compound & space group & functional & largest driving force per Mn atom to decompose in water at pH 0 from 1.23 to 1.8 V [eV] \\
\hline
β-manganese dioxide & P4_2/mnm & derived from a Pourbaix diagram (r²SCAN+U, with tabulated energies of ions and oxides) & 0.68 \\